Within rVV10, C5H5NO3 (P-1) (remark: doubtful) is found to have a hole mass (harmonic mean over directions) of 4.888 m_e.
Within LDA, SiCl4 (I-43m) (at 0.5 GPa) is found to have a volume of 28 Å³ per atom.
Within GGA-PBEsol, LaYSbP (R3m) is found to have an elastic constant C13 of 55.59 GPa, an elastic constant C33 of 110.0 GPa, an elastic constant C44 of 60.13 GPa, a Poisson's ratio (Hill average) of 0.266, a longitudinal speed of sound in a polycrystal of 4.648 km/s and a transverse speed of sound in a polycrystal of 2.624 km/s.
Cr4ZrSe8 (P-3m1) ((0001) biaxial strain, ε = +0.75%) was studied in GGA-PBEsol, where its volume equals 20 Å³ per atom.
rhombohedral indium oxide (-4.5% axial strain in the [1-100] direction) was studied in mBJ, where its mean electron effective mass equals 0.28 electron masses. As measured, unstrained In2O3 (Ia-3) has an electron mass of 0.3 m_e (density-of-states).
Within r2SCAN+rVV10, RhNiAl2 (Pmma) (remark: doubtful: it includes the strain energy of another functional's geometry) is found to have a formation energy of -0.9 eV per atom.
PtSbSe (P3m1) was studied in GGA-PBEsol, where its volume equals 21 Å³ per atom.
Within DD-RSH-CAM, MgGeP2 (I-42d) is found to have a theoretical band gap of 2.1 eV. Experimentally, MgGeP2 (sphalerite, F-43m) has a band gap of 2.0 eV.
Co6TiSi4 (P-6m2) (at 8 GPa) was studied in LDA, where its density of states within about 0.4 eV of the Fermi level equals 0.718 states/eV per atom.
Within r²SCAN, NaAlSiSe4 (I-4) is found to have a mean electron effective mass of 0.76 electron masses.
Within AK13, CaHfN2O8 (P-3) is found to have a theoretical band gap of 4.3 eV.
Within HISS, LuGaSn2 (P4/nmm) is found to have a lowest optical phonon at the zone centre (negative if imaginary) of 29.29 cm⁻¹.
Cu3Au-type VPt3 ((001) biaxial strain, ε = +2%) was studied in MEAM (force field), where its energy relative to the unstrained cell equals 11.40 meV/atom and its mean in-plane stress, positive in tension equals 7.537 GPa.
Within PET-OMat-S (machine-learned potential), Hf2CoIn (P4/mmm) is found to have a bulk modulus of 110 GPa.
Within GGA-PBEsol, CaAu2SiS4 (I222) (remark: doubtful: it relaxed to a cell whose proportions differ from the given one's by over 8%) is found to have a hole mass (harmonic mean over directions) of 0.450 m_e.
Within GFN1-xTB (tight binding), B20 cobalt monosilicide (+2% axial strain in the [111] direction) is found to have a volume of 12 Å³ per atom.
Within GGA-PBEsol, Ba3MgTa2S9 (P-3m1) (remark: doubtful: the gap is so narrow that the bands may be inverted) is found to have a mean electron effective mass of 0.22 electron masses.
Within GGA-PBEsol, TiBiO3 (R-3c) is found to have a formation energy of -2.1 eV per atom.
ditungsten trinitride (W2N3) (P6_3/mmc) (uniaxially strained by +3.6% along [0001], zero transverse strain) was studied in r2SCAN+D3(BJ), where its density of states within about 0.2 eV of the Fermi level equals 0.356 states/eV per atom, its energy relative to the unstrained cell equals 3.492 meV/atom and its uniaxial stress, positive in tension equals 2.377 GPa.
Cd6S3SeTe2 (Cm) was studied in Stillinger-Weber (force field), where its volume equals 28 Å³ per atom.
B11 TiCu was studied in GGA-PBEsol, where its volume equals 14 Å³ per atom. In experiments on it, the volume is 14.22 Å³/atom (diffraction).
ordered Cd0.75Hg0.25S (Amm2) ((010) biaxial strain, ε = +0.75%) was studied in GGA-PBEsol, where its onset of strong absorption (10 per μm) equals 2.263 eV, its reflectance at 589 nm equals 22.68 %, its refractive index at 589 nm equals 2.759, its extinction coefficient at 589 nm equals 0.379, its refractive index at 193 nm equals 2.359 and its extinction coefficient at 193 nm equals 1.579.
Within PBEsol+DMFT, InCuFe2S4 (I-42m) (-0.75% biaxial strain in the (001) plane) is found to have a largest lasting moment of a d shell in the paramagnet of 2.869 μB and a largest instantaneous moment of a d shell of 3.018 μB.
Mn2CoAuSb2 (P-4m2) was studied in MACE-MPA-0 (machine-learned potential), where its formation energy equals -0.1 eV per atom.
scandium(III) sulfide (Sc2S3) (R-3m) was studied in revM11, where its theoretical band gap equals 7.9 eV. Measurements on Sc2S3 (Fddd) find a band gap of 2.8 eV.
ordered Ta2V3Ge0.5Si0.5 (P-3m1) ((0001) biaxial strain, ε_∥ = +2%, ε_⊥ = 0) was studied in GGA-PBEsol, where its density of states within about 0.4 eV of the Fermi level equals 1.111 states/eV per atom, its energy relative to the unstrained cell equals 15.33 meV/atom and its mean in-plane stress, positive in tension equals 8.015 GPa.
ordered PbS0.25Se0.5Te0.25 (F222) was studied in MS1 (remark: doubtful), where its mean electron effective mass equals 0.16 electron masses.
C6H8O2 (C2/c) was studied in B3LYP, where its theoretical smallest direct gap equals 4.034 eV.
Sc6Ru4FeCo (P4/mmm) (+2% uniaxial strain along [100]) was studied in GGA-PBEsol, where its volume equals 16 Å³ per atom.
IrPb2 (Fm-3m) (fixed IrSn2 cell) was studied in rev-vdW-DF2, where its density of states within about 0.2 eV of the Fermi level equals 0.379 states/eV per atom and its mean Fermi velocity equals 8.329 10⁵ m/s.
Within GGA-PBEsol, MnSO4 (Cmcm) (-2.4% biaxial strain in the (001) plane) is found to have a lowest optical phonon at the zone centre (negative if imaginary) of 55.22 cm⁻¹.
Cu4P6N12O (I-43m) was studied in GGA-PBEsol, where its net magnetic moment equals 0.2 μB per atom.